First-principles data

## Zr4TiCu (space group P4/mmm, No. 123)
HSE06 results
density of states within about 0.2 eV of the Fermi energy: 0.862 states/eV per atom

## Ru3CN2 (space group Amm2), on the lattice of Ta3CN2
optB88-vdW results
density of states within about 0.2 eV of the Fermi energy: 0.736 states/eV per atom

## TaNb2Cr2Mo (space group Cmmm, No. 65), +2.4% (010) biaxial strain, out-of-plane dimension fixed
LDA results
density of states within about 0.2 eV of the Fermi energy: 0.800 states/eV per atom
energy difference ΔE with respect to the unstrained lattice: 28.02 meV per atom
mean in-plane stress (negative in compression): 11.72 GPa

## TiAgGa2 (space group P4/mmm, No. 123)
optB86b-vdW results
density of states within about 0.2 eV of the Fermi energy: 0.455 states/eV per atom
⟨vF⟩: 4.733 10⁵ m/s

## Zr4CN2 (space group I-4m2, No. 119), same cell size and shape as Nb4CN2
r2SCAN+D3(BJ)-ATM+SOC results
density of states within about 0.2 eV of the Fermi energy: 0.601 states/eV per atom

## Mn2AlB2 MAB phase
r2SCAN+rVV10 results
density of states within about 0.2 eV of the Fermi energy: 0.319 states/eV per atom
spin polarization P close to the Fermi level: 63.49 %
maximum local spin moment: 0.528 μB
measured: ordered moment = 0.71 μB (for Mn, 1.6 K, neutron powder diffraction)

## La6LuScO2 (space group Fm-3m), +1% biaxial strain in the (001) plane, other dimensions held
rMS-RPBEl results
density of states within about 0.2 eV of the Fermi energy: 0.866 states/eV per atom
energy difference ΔE with respect to the unstrained lattice: 1.457 meV per atom
mean in-plane stress (negative in compression): 1.108 GPa

## W2Rh (space group Fd-3m, No. 227)
v2-sregTM results
density of states within about 0.2 eV of the Fermi energy: 0.676 states/eV per atom

## ScTiV2P2 (space group I4mm, No. 107)
LDA results
density of states within about 0.2 eV of the Fermi energy: 0.399 states/eV per atom

## Nb2Al (space group I4/mmm, No. 139)
PBEsol+SOC results
density of states within about 0.2 eV of the Fermi energy: 1.046 states/eV per atom
⟨vF⟩: 2.836 10⁵ m/s

## Hf2RuCu (space group Fm-3m, No. 225), [110] axis strained uniaxially by +0.8%
PBEsol results
density of states within about 0.2 eV of the Fermi energy: 0.732 states/eV per atom
⟨vF⟩: 3.813 10⁵ m/s
energy difference ΔE with respect to the unstrained lattice: 0.432 meV per atom
uniaxial stress (+ tensile, − compressive): 1.063 GPa

## Ca2PtNi3 (space group R-3m)
r2SCAN-L results
density of states within about 0.2 eV of the Fermi energy: 0.857 states/eV per atom

## ZnCd2 (space group Fm-3m, No. 225), same cell size and shape as ZnSn2
r²SCAN results
remark: doubtful
density of states within about 0.2 eV of the Fermi energy: 0.380 states/eV per atom
⟨vF⟩: 12.14 10⁵ m/s

## SrCuSi (space group P63/mmc, No. 194)
r²SCAN results
density of states within about 0.2 eV of the Fermi energy: 0.641 states/eV per atom

## SrAuZn2Sn (space group I4mm, No. 107)
HSE06 results
density of states within about 0.2 eV of the Fermi energy: 0.280 states/eV per atom

## Zn2Ni3Si (space group R-3m, No. 166)
HSE06 results
density of states within about 0.2 eV of the Fermi energy: 0.212 states/eV per atom

## SrLaPt2Zn2 (space group P-3m1, No. 164)
revTPSS results
remark: doubtful
density of states within about 0.2 eV of the Fermi energy: 0.562 states/eV per atom

## Cu2SnSb (space group R-3m, No. 166)
PBEsol results
density of states within about 0.2 eV of the Fermi energy: 0.406 states/eV per atom
⟨vF⟩: 11.25 10⁵ m/s
intraband plasma frequency ωp (isotropic average): 8.988 eV
ħω_p,ab: 8.455 eV
c-axis unscreened plasma energy: 9.967 eV
direction-averaged resistivity scaling figure of merit (ρ0λ): 7.517 10⁻¹⁶ Ω m²

## V2Cr3 (space group I4/mmm, No. 139), (110) plane strained biaxially by -0.5%
LDA results
density of states within about 0.2 eV of the Fermi energy: 0.616 states/eV per atom
energy difference ΔE with respect to the unstrained lattice: 0.691 meV per atom
mean in-plane stress (negative in compression): -1.852 GPa

## NbTiMo2 (space group F-43m, No. 216), same cell size and shape as NbWMo2
LAK results
density of states within about 0.2 eV of the Fermi energy: 1.156 states/eV per atom
⟨vF⟩: 4.859 10⁵ m/s

## MgC2 (space group P6/mmm, No. 191), same cell size and shape as MgB2
PBEsol+SOC results
density of states within about 0.2 eV of the Fermi energy: 0.424 states/eV per atom
⟨vF⟩: 7.600 10⁵ m/s

## LiLuZn (space group P-62m, No. 189)
PBEsol results
density of states within about 0.2 eV of the Fermi energy: 0.816 states/eV per atom

## 1T-TaSe2 (space group P-3m1, No. 164)
r2SCAN+rVV10 results
density of states within about 0.2 eV of the Fermi energy: 0.513 states/eV per atom
⟨vF⟩: 5.272 10⁵ m/s

## Ca2BiSb2 (space group Immm, No. 71)
rev-vdW-DF2 results
density of states within about 0.2 eV of the Fermi energy: 0.442 states/eV per atom

## BaGa3Al (space group I4mm, No. 107)
WC results
density of states within about 0.2 eV of the Fermi energy: 0.308 states/eV per atom

## WTi3C4 (space group P-6m2)
AM05 results
density of states within about 0.2 eV of the Fermi energy: 0.916 states/eV per atom

## Ga2Al2PSb3 (space group R3m, No. 160)
r2SCAN+SOC results
density of states within about 0.2 eV of the Fermi energy: 0.024 states/eV per atom

## Ru, ε = +3% along [0001], all other strain components zero
r²SCAN results
density of states within about 0.2 eV of the Fermi energy: 0.821 states/eV per atom
⟨vF⟩: 6.508 10⁵ m/s
uniaxial stress (+ tensile, − compressive): 18.75 GPa

## YCoIn5 (space group P4/mmm, No. 123)
PBEsol results
density of states within about 0.2 eV of the Fermi energy: 0.352 states/eV per atom

## ZrTiTe4 (space group C2/m, No. 12)
r2SCAN+D3(BJ) results
density of states within about 0.2 eV of the Fermi energy: 0.317 states/eV per atom

## Ti3Al5 (space group Cmmm, No. 65)
HSE06 results
density of states within about 0.2 eV of the Fermi energy: 0.482 states/eV per atom

## Zr3S4Te2 (space group P-3m1, No. 164), (0001) plane strained biaxially by -0.5%
HSE06 results
density of states within about 0.2 eV of the Fermi energy: 0.145 states/eV per atom